Simulation summary

CdI2-type HfSe₂, atomically thin sheet, 2L by DFT (LDA) -> electron affinity χ 5.25 eV
tetragonal Ni₈CO in P4/mmm, neutral B interstitial (Bᵢ), 40-atom supercell, elemental reference states by DFT-r2SCAN (remark: doubtful: it includes the strain energy of another functional's geometry) -> ΔEf -0.27 eV
orthorhombic SiO₂ in C222₁ by DFT-r2SCAN -> lattice constant a 4.937 angstrom, cell parameter along the b axis 8.819 angstrom, c-axis length 8.217 angstrom, mass density 2.231 g/cm^3, mean nearest-neighbour (NN) spacing 1.607 angstrom, minimum nearest-neighbour distance 1.602 angstrom; vs observed: a = 5.034, b = 8.755, c = 8.212 Å (diffraction, on the paper's own axes), density 2.26 g/cm³ (α-tridymite)
orthorhombic TiHfN in Pmn2₁ by DFT-PBE -> mean density of states in a window of roughly ±0.4 eV centred on EF 0.501 states/eV per atom